DFT results

| formula | symmetry | expt. | functional | formation energy [eV per atom] |
|---|---|---|---|---|
| ordered Cd0.5Zn0.5Sb0.5As0.5 | Pca2_1 | - | r²SCAN | -0.11 |
| GeSi2 | R-3m | - | r²SCAN | 0.02 |
| RhOs3SrB4 | P-1 | - | r²SCAN | -0.36 |
| Mg3V2O9H2 | P-3m1 | - | r2SCAN+U | -2.44 |
| WHfLi2N4 | Pc | - | r²SCAN | -1.14 |
| NdPtSe3 | Cmcm | - | r²SCAN | -1.21 |
| ordered KIn0.5Ga0.5Sn2 | I-42d | - | r²SCAN | -0.26 |
| Ca2Hf7O16 | R-3 | - | r²SCAN | -3.74 |
| CoZr2 | I4/mcm | formation enthalpy -79.19 kJ/mol, or -0.2736 eV/atom (298 K, direct synthesis calorimetry) | r²SCAN | -0.17 |
| RhKTe2 | R-3m | - | r2SCAN+rVV10 | -0.73 |
| VScB4 | P6/mmm | - | r²SCAN | -0.89 |
| InO | I4/mmm | - | r2SCAN+rVV10 | -1.57 |
| Ac3Sr2N3H4 | I4/mmm | - | r²SCAN | -0.92 |
| InCd2PtPd2 | Pmc2_1 | - | r²SCAN | -0.48 |
| CuCaO2 | C2/m | - | r2SCAN+U | -2.02 |
| YDyO2S | P3m1 | - | r²SCAN | -3.54 |
| TaSe5 | Cmcm | - | r2SCAN+rVV10 | -0.43 |
| RuY3Se2 | Immm | - | r²SCAN | -1.39 |
| In5Pt3Cs3 | P-6m2 | - | r²SCAN | -0.42 |
| SbOCl2 | Cm | - | HSE06+D3 | -0.89 |
| Be3Ni2Si | R3m | - | r²SCAN | -0.31 |
| Hf3CdN4 | Pm-3m | - | r²SCAN | -1.34 |
| NiNa2C4 | C2/m | - | HSE06 | 0.32 |
| BaS8 | P2/c | - | r²SCAN | -0.53 |